Calculated properties

compound & symmetry & experiment & functional & remark & result \\
\hline
CoFeO$_3$ & Pna2$_1$, orthorhombic & - & r2SCAN meta-GGA & - & maximum atomic magnetic moment μ$_{max}$ 3.64 μB; μ$_{0M}$ 0.00 T; energy advantage of parallel spin alignment over the best alternative arrangement -291 meV per magnetic atom \\
zinc-blende CoSe & - & - & r2SCAN+rVV10 & - & maximum atomic magnetic moment μ$_{max}$ 2.21 μB; μ$_{0M}$ 0.00 T; energy advantage of parallel spin alignment over the best alternative arrangement -204.5 meV per magnetic atom \\
TlAlCrF$_7$ & P$\bar{1}$, triclinic & - & r2SCAN+rVV10 & the magnetic order is undecided & maximum atomic magnetic moment μ$_{max}$ 2.36 μB; μ$_{0M}$ 0.28 T; energy advantage of parallel spin alignment over the best alternative arrangement 0.0 meV per magnetic atom \\
LiZnMn2S4 & I-4 & - & r2SCAN meta-GGA & - & maximum atomic magnetic moment μ$_{max}$ 4.00 μB; μ$_{0M}$ 0.64 T; absolute value of the spin polarization at E$_F$ 100 %; energy advantage of parallel spin alignment over the best alternative arrangement 9.1 meV per magnetic atom \\
GaMnCu$_{2}$Te$_{4}$ & I$\bar{4}$2m, no. 121 & - & HSE06 hybrid DFT & - & maximum atomic magnetic moment μ$_{max}$ 4.43 μB; μ$_{0M}$ 0.21 T; energy advantage of parallel spin alignment over the best alternative arrangement 51 meV per magnetic atom \\
spinel NiCr$_2$O$_4$ & Fd$\bar{3}$m, cubic & saturation moment per atom 0.043 μB (spinel); NiCr2O4 (Fddd): ordered moment 1.83 μB (for Ni, 2 K, neutron powder diffraction) & GGA-PBE & - & maximum atomic magnetic moment μ$_{max}$ 2.29 μB; μ$_{0M}$ 0.64 T; absolute value of the spin polarization at E$_F$ 100 %; energy advantage of parallel spin alignment over the best alternative arrangement -184 meV per magnetic atom \\
Mn$_2$Ni$_4$GaGe & R$\bar{3}$m, rhombohedral & - & r2SCAN meta-GGA & - & maximum atomic magnetic moment μ$_{max}$ 3.66 μB; μ$_{0M}$ 1.09 T; absolute value of the spin polarization at E$_F$ 34 %; energy advantage of parallel spin alignment over the best alternative arrangement 86 meV per magnetic atom \\
Li$_3$Ni$_2$Mn$_3$O$_8$ & C2/m, monoclinic & - & r2SCAN+rVV10 & - & maximum atomic magnetic moment μ$_{max}$ 3.26 μB; μ$_{0M}$ 0.00 T; energy advantage of parallel spin alignment over the best alternative arrangement -34 meV per magnetic atom \\
AlCr$_2$SeCl$_7$ & Cm, monoclinic & - & r2SCAN+rVV10 & - & maximum atomic magnetic moment μ$_{max}$ 2.76 μB; μ$_{0M}$ 0.00 T; energy advantage of parallel spin alignment over the best alternative arrangement -3 meV per magnetic atom \\
RbCr$_2$F$_6$ & I$\bar{4}$m2, tetragonal & - & r2SCAN+U & - & maximum atomic magnetic moment μ$_{max}$ 3.12 μB; μ$_{0M}$ 0.00 T; energy advantage of parallel spin alignment over the best alternative arrangement -16 meV per magnetic atom \\
WCoP & P$\bar{6}$2m, hexagonal & - & r2SCAN meta-GGA & - & maximum atomic magnetic moment μ$_{max}$ 0.56 μB; μ$_{0M}$ 0.22 T \\
Mo$_2$(NH$_3$)$_3$Cl$_6$ & Cm, monoclinic & - & r2SCAN+rVV10 & - & maximum atomic magnetic moment μ$_{max}$ 1.52 μB; μ$_{0M}$ 0.00 T; energy advantage of parallel spin alignment over the best alternative arrangement -136 meV per magnetic atom \\
LiMn15O32 & Fmmm & - & r2SCAN+U & the magnetic order is undecided & maximum atomic magnetic moment μ$_{max}$ 2.54 μB; μ$_{0M}$ 0.31 T; absolute value of the spin polarization at E$_F$ 87 %; energy advantage of parallel spin alignment over the best alternative arrangement -12 meV per magnetic atom \\
Mn5Se2S3 & C2 & - & r2SCAN+rVV10 & - & maximum atomic magnetic moment μ$_{max}$ 4.12 μB; μ$_{0M}$ 0.00 T; energy advantage of parallel spin alignment over the best alternative arrangement -182 meV per magnetic atom \\
PrNi3O6 & C2 & - & r2SCAN meta-GGA & 4f moments left out & maximum atomic magnetic moment μ$_{max}$ 1.60 μB; μ$_{0M}$ 0.00 T; energy advantage of parallel spin alignment over the best alternative arrangement -1 meV per magnetic atom \\
Mo$_2$FeB & Cmcm, orthorhombic & - & r2SCAN meta-GGA & - & maximum atomic magnetic moment μ$_{max}$ 2.71 μB; μ$_{0M}$ 0.00 T; absolute value of the spin polarization at E$_F$ 0.0 %; energy advantage of parallel spin alignment over the best alternative arrangement -96 meV per magnetic atom \\
Mn$_3$O$_5$ & P$\bar{1}$, triclinic & - & r2SCAN+U & the magnetic order is undecided & maximum atomic magnetic moment μ$_{max}$ 3.47 μB; μ$_{0M}$ 1.55 T; absolute value of the spin polarization at E$_F$ 100 %; energy advantage of parallel spin alignment over the best alternative arrangement 2 meV per magnetic atom \\
MnGeO$_3$ & C2/c, monoclinic & ordered moment 4.29 μB (for Mn, 4 K, neutron powder diffraction) & r2SCAN+U+rVV10 & - & maximum atomic magnetic moment μ$_{max}$ 4.21 μB; μ$_{0M}$ 0.00 T; energy advantage of parallel spin alignment over the best alternative arrangement -16 meV per magnetic atom \\
LiCoGa$_2$ & Fm$\bar{3}$m, cubic & - & r2SCAN meta-GGA & the magnetic order is undecided & maximum atomic magnetic moment μ$_{max}$ 0.50 μB; μ$_{0M}$ 0.00 T; absolute value of the spin polarization at E$_F$ 0.0 %; energy advantage of parallel spin alignment over the best alternative arrangement -3 meV per magnetic atom \\
alpha-RuBr$_3$ & - & ordered moment 0.74 μB (BiI3-type honeycomb, for Ru, 3 K, neutron powder diffraction) & r2SCAN+rVV10 & - & maximum atomic magnetic moment μ$_{max}$ 0.71 μB; μ$_{0M}$ 0.00 T \\
Gd$_3$LuS$_6$ & Pmma, orthorhombic & - & r2SCAN+rVV10 & - & maximum atomic magnetic moment μ$_{max}$ 6.97 μB; μ$_{0M}$ 0.36 T; energy advantage of parallel spin alignment over the best alternative arrangement -2 meV per magnetic atom \\
Bi$_2$CoMnO$_6$ & P2$_1$/c, monoclinic & - & r2SCAN+U & - & maximum atomic magnetic moment μ$_{max}$ 2.76 μB; μ$_{0M}$ 0.59 T; energy advantage of parallel spin alignment over the best alternative arrangement 7 meV per magnetic atom \\
Ba2CoTiO6 & P-3m1 & - & r2SCAN+U & - & maximum atomic magnetic moment μ$_{max}$ 1.03 μB; μ$_{0M}$ 0.00 T; energy advantage of parallel spin alignment over the best alternative arrangement -1 meV per magnetic atom \\
VReF$_6$ & R$\bar{3}$, rhombohedral & - & r2SCAN+U & - & maximum atomic magnetic moment μ$_{max}$ 2.21 μB; μ$_{0M}$ 0.00 T; energy advantage of parallel spin alignment over the best alternative arrangement -65 meV per magnetic atom \\
MgMn$_2$O$_4$ & I4$_1$/amd, tetragonal & MgMn2O4 (phase not stated): saturation moment per atom 0.029 μB (4.2 K, approximate) & GGA-PBE & - & maximum atomic magnetic moment μ$_{max}$ 3.10 μB; μ$_{0M}$ 0.00 T; energy advantage of parallel spin alignment over the best alternative arrangement -112 meV per magnetic atom \\
SmMnO$_3$ & R$\bar{3}$, rhombohedral & - & r2SCAN+U & 4f moments left out & maximum atomic magnetic moment μ$_{max}$ 3.76 μB; μ$_{0M}$ 0.81 T; energy advantage of parallel spin alignment over the best alternative arrangement 99 meV per magnetic atom \\
V6O5F2 & R-3m & - & r2SCAN+U+rVV10 & - & maximum atomic magnetic moment μ$_{max}$ 2.19 μB; μ$_{0M}$ 0.00 T \\
Rb$_2$CoO$_3$ & Cmcm, orthorhombic & - & r2SCAN+rVV10 & - & maximum atomic magnetic moment μ$_{max}$ 2.75 μB; μ$_{0M}$ 0.00 T; energy advantage of parallel spin alignment over the best alternative arrangement -388 meV per magnetic atom \\
EuAg$_5$ & P6/mmm, hexagonal & - & GGA-PBE & - & maximum atomic magnetic moment μ$_{max}$ 6.85 μB; μ$_{0M}$ 0.64 T; absolute value of the spin polarization at E$_F$ 36 %; energy advantage of parallel spin alignment over the best alternative arrangement 9 meV per magnetic atom \\
RbCuF$_3$ & C222$_1$, orthorhombic & - & r2SCAN meta-GGA & - & maximum atomic magnetic moment μ$_{max}$ 0.74 μB; μ$_{0M}$ 0.00 T; energy advantage of parallel spin alignment over the best alternative arrangement -23 meV per magnetic atom \\
GdBrF & R3m, rhombohedral & - & r2SCAN+rVV10 & the magnetic order is undecided & maximum atomic magnetic moment μ$_{max}$ 7.11 μB; μ$_{0M}$ 0.00 T; energy advantage of parallel spin alignment over the best alternative arrangement 0.0 meV per magnetic atom \\
KCrUO$_6$ & P2$_1$/c, monoclinic & - & r2SCAN+U & - & maximum atomic magnetic moment μ$_{max}$ 0.80 μB; μ$_{0M}$ 0.00 T; energy advantage of parallel spin alignment over the best alternative arrangement -2 meV per magnetic atom \\